| Formula | Space group | System | Functional | Remark | Result | observed |
|---|---|---|---|---|---|---|
| monoclinic ZnWO₄ | - | gallium-for-zinc substitution (GaZn), 1 in 4 | HSE06 | - | calculated width of the largest electronic gap close to E_F 4.210 eV; calculated occupied-unoccupied gap 0.000 eV | - |
| La₂Cd₂PSbO₂ | P4mm | silicon-for-antimony substitution (SiSb), 1 in 4 | r2SCAN+D3(BJ)-ATM | - | calculated width of the largest electronic gap close to E_F 1.109 eV; calculated occupied-unoccupied gap 0.000 eV | - |
| Sc4In3AlN8 | Pm | neutral Al-on-In antisite (site 2 of 3), 32-atom cell | GGA-PBEsol | - | calculated width of the largest electronic gap close to E_F 1.012 eV; calculated occupied-unoccupied gap 1.012 eV | - |
| MgLu₂TiO₆ | P2₁/c | neutral missing titanium atom (VTi), 40-atom cell | LDA | - | calculated width of the largest electronic gap close to E_F 2.901 eV; calculated occupied-unoccupied gap 0.000 eV | - |
| MgZn6O7 | R3m | neutral Zn vacancy (site 1 of 6), 42-atom cell | PBE0 | doubtful: the run may have ended in a false, metastable or unconverged electronic or spin state | calculated width of the largest electronic gap close to E_F 1.484 eV | - |
| GdNbO₄ | C2/c | rhenium-for-niobium substitution (ReNb), 25% Re | HSE06 | doubtful | calculated width of the largest electronic gap close to E_F 2.272 eV | undoped GdNbO4 (monoclinic fergusonite, C2/c): band gap = 4.93 eV (powder, UV-vis diffuse reflectance) |
| Pb₃SnTe₄ | Cmmm | - | CAM-B3LYP | - | calculated width of the largest electronic gap close to E_F 2.917 eV; calculated occupied-unoccupied gap 2.917 eV | - |
| chalcopyrite AgGaTe₂ | - | - | HSE06 | - | calculated width of the largest electronic gap close to E_F 1.203 eV; calculated occupied-unoccupied gap 1.203 eV | band gap = 1.32 eV (chalcopyrite, 300 K) |
| BaBiSe₃ | P1̄ | bromine-for-selenium substitution (BrSe) (5-fold site), 1 in 18 | GGA-PBEsol | - | calculated width of the largest electronic gap close to E_F 0.857 eV; calculated occupied-unoccupied gap 0.000 eV | undoped BaBiSe3 (orthorhombic BaBiSe3 type, P212121): band gap = 0.9 eV (powder, 300 K, diffuse reflectance) |
| CsCdN₃O₆ | R3 | neutral hydrogen in an interstitial position (Hᵢ), 33-atom cell | HSE06 | - | calculated width of the largest electronic gap close to E_F 2.635 eV; calculated occupied-unoccupied gap 2.635 eV; net μ_spin per cell 1 μB; maximum atom-resolved spin moment 0.372 μB | - |
| Mg₃HgTe₄ | P4̄3m | selenium-for-tellurium substitution (SeTe), 1 in 16 | r²SCAN | - | calculated width of the largest electronic gap close to E_F 1.538 eV; calculated occupied-unoccupied gap 1.538 eV | - |
| Mg₄HfSnO₈ | F4̄3m | neutral missing oxygen atom (VO) (next to 3 Mg and 1 Sn), 28-atom cell | r²SCAN | - | calculated width of the largest electronic gap close to E_F 2.272 eV; calculated occupied-unoccupied gap 2.272 eV | - |
| Fr₃Cu₃As₂ | R3̄m | tin-for-arsenic substitution (SnAs), 1 in 8 | r2SCAN+D3(BJ) | - | calculated width of the largest electronic gap close to E_F 0.393 eV; calculated occupied-unoccupied gap 0.145 eV | - |
| MgPb₅S₂Se₄ | P1̄ | tin-for-lead substitution (SnPb) (next to 6 Se), 1 in 20 | GGA-PBEsol | - | calculated width of the largest electronic gap close to E_F 0.466 eV; calculated occupied-unoccupied gap 0.466 eV | - |
| chalcopyrite ZnSnN₂ | - | selenium-for-nitrogen substitution (SeN), 1 in 16 | HSE06 | - | calculated width of the largest electronic gap close to E_F 0.816 eV; calculated occupied-unoccupied gap 0.000 eV | - |
| hexagonal β-CuCNS | - | - | r2SCAN+D3(BJ)-ATM | - | calculated width of the largest electronic gap close to E_F 2.117 eV; calculated occupied-unoccupied gap 2.117 eV | band gap = 3.6 eV |
| LaCu₂BiO₂Te₂ | P4mm | magnesium-for-bismuth substitution (MgBi), 1 in 4 | HSE06 | - | calculated width of the largest electronic gap close to E_F 0.927 eV; calculated occupied-unoccupied gap 0.000 eV | - |
| In₅Al₂As₇ | I4̄m2 | neutral missing arsenic atom (VAs) (site 3 of 4), 28-atom cell | MGGAC | - | calculated width of the largest electronic gap close to E_F 0.464 eV; calculated occupied-unoccupied gap 0.000 eV | - |
| Cu2ZnSiSe4 | Pmn21 | Ag substituting for Si, 1 in 4 | HSE06 | - | calculated width of the largest electronic gap close to E_F 1.423 eV; calculated occupied-unoccupied gap 0.000 eV | undoped Cu2ZnSiSe4 (wurtz-stannite, Pmn21): band gap = 2.2 eV (indirect, E parallel to c, extrapolated to 0 K) |
| BaLa₂PdO₅ | P4/mbm | - | PBEsol+U | - | calculated width of the largest electronic gap close to E_F 2.376 eV; calculated occupied-unoccupied gap 2.376 eV | - |
| Y₃In₃Ga₂N₈ | Pm | neutral indium on the yttrium site (InY) (site 3 of 3), 32-atom cell | DD-r2SCANH | - | calculated width of the largest electronic gap close to E_F 1.900 eV; calculated occupied-unoccupied gap 1.900 eV | - |
| Ge5Si7 | P2 | Bi substituting for Ge (site 1 of 3), 1 in 10 | HSE06 | - | calculated width of the largest electronic gap close to E_F 0.534 eV; calculated occupied-unoccupied gap 0.000 eV | - |
| K₅CoPoO₂ | P4/mmm | bismuth-for-polonium substitution (BiPo), 1 in 4 | HSE06 | - | calculated width of the largest electronic gap close to E_F 1.423 eV; net μ_spin per cell 9 μB; maximum atom-resolved spin moment 1.918 μB | - |
| Na₃Ba₃AsSb₂ | P6̄2m | neutral barium on the sodium site (BaNa), 27-atom cell | GGA-PBEsol | - | calculated width of the largest electronic gap close to E_F 0.604 eV; calculated occupied-unoccupied gap 0.000 eV | - |
| Zn₅SSe₃Te | R3m | bromine-for-sulfur substitution (BrS), 1 in 4 | HSE06 | - | calculated width of the largest electronic gap close to E_F 1.262 eV; calculated occupied-unoccupied gap 0.000 eV | - |
| SrTiO₃ | R3̄c | - | HSE06 | - | calculated width of the largest electronic gap close to E_F 3.387 eV; calculated occupied-unoccupied gap 3.387 eV | SrTiO3 (perovskite): band gap = 3.2 eV (n-type anode, band-gap light photon energy) |
| CuBS2 | I-42d | Ti substituting for Cu, 25% Ti | HSE06 | doubtful: the moment doesn't fit the electron count, so bands are partly filled on this k-mesh | calculated width of the largest electronic gap close to E_F 1.147 eV; calculated occupied-unoccupied gap 0.000 eV; net μ_spin per cell 2.888 μB; maximum atom-resolved spin moment 1.782 μB | CuBS2 (I-42d): optical gap = 3.61 eV (at an unstated temperature, by diffuse reflectance, on a powder) |
| Ba₂LaNbO₆ | C2/m | bismuth-for-niobium substitution (BiNb), 1 in 4 | rev-vdW-DF2 | - | calculated width of the largest electronic gap close to E_F 2.602 eV; calculated occupied-unoccupied gap 2.602 eV | - |
| anticotunnite Li₂O | - | - | HSE06 | - | calculated width of the largest electronic gap close to E_F 7.521 eV; calculated occupied-unoccupied gap 7.521 eV | Li2O (Fm-3m): band gap = 8.0 eV (single crystal) |
| In₈P₃As₅ | P3m1 | mercury-for-indium substitution (HgIn) (site 3 of 8), 1 in 24 | HSE06 | - | calculated width of the largest electronic gap close to E_F 0.387 eV; calculated occupied-unoccupied gap 0.000 eV | - |
| Cs₂SnBrI₃ | Immm | neutral missing tin atom (VSn), 35-atom cell | LDA | - | calculated width of the largest electronic gap close to E_F 1.654 eV; calculated occupied-unoccupied gap 0.000 eV | - |
| CaAu2O4 | I41/a | S substituting for O, 1 in 16 | DD-RSH-CAM | - | calculated width of the largest electronic gap close to E_F 3.657 eV; calculated occupied-unoccupied gap 3.657 eV | - |